Simulation summary

crystal  symmetry  system  functional  volume [Å³/atom]  experimental value
LaYV2O8  I-4  -2% biaxial strain in the (100) plane  SevenNet-0 (machine-learned potential)  12.8  -
rock-salt ScS  Fm-3m  -  PBEsol  17.1  volume = 17.23 Å³/atom (diffraction)
AgInGa4S4Se4  P-42m, no. 111  -  PET-OMAD-S (machine-learned potential)  23.3  -
InGa2Sn  Fm-3m, no. 225  -  r2SCAN  22.8  -